First-principles data

Measurements on Fe (Im-3m) find a Debye temperature of 464 K (single crystal, from elastic constants, from literature single-crystal elastic constants). Within PBE, Fe (iron) (Im-3m) is found to have an elastic Debye temperature θD of 433.3 K. Within PBE+D3(BJ), Ga2TeSe (P-6m2) (-1.2% (0001) biaxial strain) is found to have an elastic strain energy of 2.352 meV atom⁻¹ and an average in-plane stress (σxx + σyy)/2 (tensile > 0) of -1.177 GPa. Within LDA, PbZrO3 (P4mm) is found to have a me* of 0.33 m_0. Within GFN1-xTB (tight binding), wurtzite SiGe (-0.8% (0001) biaxial strain) is found to have a lowest zone-center optical phonon frequency (negative if imaginary) of 61.90 cm-1.